First-principles data

PBEsol predicts that high cristobalite (O2Si) (+0.5% biaxial strain in the (111) plane) has a wavenumber of the lowest-lying optical phonon at the Brillouin zone centre (negative if imaginary) of -73.57 1/cm.
PBEsol predicts that Ba3HfO9Sn2 (P4/mmm, tetragonal) (+1% uniaxial strain along [110]) has a mean transverse normal strain of -0.239 %.
PBE+D3(BJ) gives SSeSn (P3m1, trigonal) an incompressibility of 35 GPa.
rVV10 predicts that ScGe2GaSe5 (P3m1) (remark: doubtful) has a density of states within about 0.2 eV of the Fermi energy of 0.114 states/eV per atom.
PBE predicts that Hf2VZr (Imm2, orthorhombic) (+0.5% biaxial strain in the (001) plane) has a maximum distance from Hf to its first-shell neighbors of 3.526 Å and an out-of-plane strain ε⊥ for the (001) orientation of -0.644 %.
RPBE gives BaOPbS (R3m, rhombohedral) (-1% uniaxial strain along [0001]) (remark: doubtful) a hole effective mass mh* harmonically averaged over directions of 0.948 m₀.
EAM (force field) predicts that CoPd (P-6m2, hexagonal) (+1.5% uniaxial strain along [0001], other dimensions held) has a wavenumber of the lowest-lying optical phonon at the Brillouin zone centre (negative if imaginary) of 111.3 1/cm.
In experiments on unstrained InLiTe2 (chalcopyrite, I-42d), the band gap is 1.46 eV. HSE06 gives chalcopyrite InLiTe2 (+1.5% biaxial strain in the (001) plane) a theoretical electronic band gap of 2.10 eV.
rev-vdW-DF2 gives ZnGeO2 (Cmc21) a hole effective mass mh* harmonically averaged over directions of 0.696 m₀.
r²SCAN gives Co5O8 (F-43m) (remark: doubtful) a density of states within about 0.4 eV of the Fermi energy of 0.665 states/eV per atom and a spin polarisation near the Fermi level of 32.28 %.
RPBE predicts that Al2CoTa (P4/mmm, tetragonal) (remark: doubtful) has a spin polarisation near the Fermi level of -19.16 % and a largest local spin magnetic moment μ_spin of 0.440 μ_B.
PBE+D4 gives BiSb (P63mc) a ΔEf of 0.22 eV atom⁻¹.
PBE+D3(BJ) gives Ga2SeTe (P-6m2, hexagonal) (P-6m2 order with 35% unlike pairs) a crystal density of 5.265 g/cm3, an average nearest-neighbour interatomic distance of 2.517 Å, a length of lattice vector a of 3.934 Å and a unit cell dimension c of 32.57 Å.
Experimentally, Al2SiO5 (Pnma) has a band gap of 9.1 eV (single crystal, XPS valence edge plus core-level electron energy loss onset). mBJ gives Al2SiO5 (C2/c) a theoretical direct band gap of 7.685 eV.
PET-OMat-S (machine-learned potential) predicts that Ge3N8Sn3 (Pm, monoclinic) has an average volume per atom of 14.6 Å^3/atom.
LDA gives HgZn (P4/mmm, tetragonal) a wavenumber of the lowest-lying optical phonon at the Brillouin zone centre (negative if imaginary) of 64.93 1/cm.
MACE-MPA-0 (machine-learned potential) predicts that CuPdSn2 (P3m1, trigonal) has a Hill-averaged shear modulus GH of 22.98 GPa, a VRH Young's modulus of 63.00 GPa, a C11 of 101.7 GPa, a C12 of 79.84 GPa, a C13 of 57.30 GPa and a C33 of 140.3 GPa.
HSE03 predicts that Li4O4Ti (Cmcm, orthorhombic) (-1% uniaxial strain along [001]) (remark: doubtful: the step to a band edge, which was taken from another method's bands, may not hold here) has a theoretical electronic band gap of 6.06 eV.
When Ru (P63/mmc) is measured, the Young's modulus is 431.49 GPa (polycrystal, 298 K). When Ru (hcp, P63/mmc) is measured, the shear modulus is 173 GPa (298 K, annealed). r²SCAN predicts that fcc Ru has a density of states within about 0.2 eV of the Fermi energy of 1.045 states/eV per atom, an average electron speed at the Fermi level of 7.054 10⁵ m/s, a Hill-averaged shear modulus GH of 191.8 GPa, a VRH Young's modulus of 482.6 GPa, a C11 of 500.3 GPa and a C12 of 248.9 GPa.
Experiment gives O3RuSr (Pnma) a volume of 12.08 Å³/atom (diffraction). PBEsol gives O3RuSr (Imma, orthorhombic) an average volume per atom of 11.9 Å^3/atom.
r²SCAN predicts that zinc-blende GeSi (F-43m, cubic) has an average volume per atom of 21.3 Å^3/atom.
PBEsol gives HfO8Si2Ti (Immm, orthorhombic) a hole effective mass mh* harmonically averaged over directions of 1.786 m₀.
PBE+U gives Co6MnO8 (R-3m) a largest local spin magnetic moment μ_spin of 3.140 μ_B.
revTPSS gives AlGaSb2 (P3m1, trigonal) (-1.5% uniaxial strain along [11-20]) a theoretical electronic band gap of 0.41 eV.
Experimentally, Si2W (I4/mmm) has a highest zone-centre phonon of 450 cm⁻¹ (film, Raman scattering). PET-OMat-S (machine-learned potential) gives tetragonal Si2W (remark: without LO-TO splitting) an ω_max(Γ) of 435 1/cm.
PET-OMat-S (machine-learned potential) predicts that Hf2MnO6Zn (R3, rhombohedral) has a wavenumber of the lowest-lying optical phonon at the Brillouin zone centre (negative if imaginary) of 100.9 1/cm.
PBE predicts that Cu3NaOS (R3m, rhombohedral) (remark: doubtful) has a hole effective mass mh* harmonically averaged over directions of 1.133 m₀.
PBE gives AsMoP (Cm, monoclinic) a density of states within about 0.2 eV of the Fermi energy of 0.296 states/eV per atom.
PET-OMat-S (machine-learned potential) predicts that AlAs4Ga3 (Amm2, orthorhombic) (at 4 GPa) (remark: without LO-TO splitting) has an ω_max(Γ) of 374 1/cm.
r²SCAN0 predicts that Ba2ZrTiO6 (Fm-3m) (at 20 GPa) has a theoretical direct band gap of 5.204 eV.
MACE-MPA-0+D3(BJ) (machine-learned potential) gives GeO8SiSn2 (I-4, tetragonal) a C44 of 36.41 GPa, a polycrystalline Poisson's ratio ν (Hill average) of 0.373, a polycrystalline P-wave velocity of 6.760 km s⁻¹, a polycrystalline transverse sound velocity of 3.046 km s⁻¹ and an elastic-constant Debye temperature TD of 471.2 K.
PBEsol gives Cu3Ni2 (R-3m, rhombohedral) (+2% uniaxial strain along [0001]) an average volume per atom of 11.0 Å^3/atom.